Benchmark for LaRhP (I41md)

Electron-phonon coupling
- calculated, linear response in PBEsol: 0.63
- calculated, DFT-PBEsol: 0.644
- calculated, DFT-r2SCAN: 0.602
- lab: 0.52 (by McMillan's formula, review quoting the group's 2014 measurements)

Band gap
- calculated, DFT-r2SCAN: 0.00 eV
- calculated, MN12-L: 0.00 eV
- calculated, vdW-DF3-opt2: 0.00 eV
- calculated, DFT (LDA): 0.00 eV
- calculated, r2SCAN+SOC: 0.00 eV
- calculated, vdW-DF-cx: 0.00 eV
- calculated, MS-PBEl: 0.00 eV
- calculated, HSEsol+SOC: 0.00 eV
- calculated, PBEsol+U+SOC: 0.00 eV
- calculated, MS-B86bl: 0.00 eV
- calculated, DFT-PBEsol: 0.00 eV
- calculated, PBEsol+SOC: 0.00 eV
- calculated, DFT-HSE06: 0.00 eV
- calculated, HISS+SOC: 0.00 eV
- lab: 0 eV (a metal, no gap)

Superconducting temperature
- calculated, isotropic Eliashberg theory in PBEsol: 2.9 K
- calculated, anisotropic Eliashberg theory in PBEsol: 3 K
- lab: 2.5 K